Crystal; Symmetry; System; Functional; Result; expt.
BeGeP₂; I-42d; -; G₀W₀@r2SCAN (with r2SCAN's spin-orbit coupling added); "calculated spin-orbit-corrected G0W0 minimum direct gap 2.08 eV; calculated ΔE_g (direct minus fundamental, SOC-corrected G0W0) 0.29 eV"; -
Pd₈AuBi₂ (100); C2/m; -; r2SCAN; "r²SCAN ΔE_ads(O) 1.83 eV; r2SCAN-calculated adsorption energy E_ads for CO -1.73 eV; atomic oxygen adsorption energy minus CO adsorption energy from the r²SCAN meta-GGA 3.56 eV"; -
Mg₂ZnS₃; Cc; -; DD-RSH-CAM with spin-orbit coupling; calculated band gap 5.06 eV; -
ordered Cd₀.₈Zn₀.₂Te; R3m; -; G0W0 with spin-orbit coupling; calculated band gap 1.52 eV; Cd0.8Zn0.2Te (alloy, F-43m): optical gap 1.57 eV (300 K, transmission cut-on energy, optical transmission)
Cd₃V₂O₈; Pmc2₁; -; r2SCAN; magnetic moment per atom 0.00 Bohr magnetons per atom; -
Ca₂V₂O₇; P-1; Zn at an interstitial site; r2SCAN; "binding energy E_b of one inserted Zn atom -0.58 eV; intercalation voltage for one added Zn atom -0.29 V; effective volume of one added zinc atom 10.6 Å3; net spin moment change of the simulation cell after inserting one zinc atom 2 μ_B"; -
SrGa(HAsO4)(AsO4)·2H2O; P21; (10-2) surface; r2SCAN+rVV10; specific surface energy 0.53 J/m^2; -
LaAg₂Si₂; I4/mmm; -; PBEsol; magnetic moment per atom 0.00 Bohr magnetons per atom; -
CaTi₂O₅; Pmmn; Bi incorporated on the Ti sublattice; r2SCAN, against HSE06's band edges; "defect donor level below the conduction band edge 2.67 eV; E_A − E_V 2.57 eV; deepest defect level measured from the nearest band edge 2.26 eV"; -
Mn₂FeB₂; P4/mbm; -; r2SCAN; "crystal density 6.96 g/cm^3; E_compound − E_competing phases 37 meV atom⁻¹; cohesive energy of the solid 5.04 eV/atom; DOS at the Fermi level 0.52 per eV per atom"; -
TaGe (011); Immm; -; r2SCAN; work function Φ 4.60 eV; -
Cu₂MgSiS₄; I-42m; -; r2SCAN; mean atomic volume 18.6 Å^3/atom; Cu2MgSiS4 (Pmn21): volume 18.83 Å³/atom (293 K, diffraction)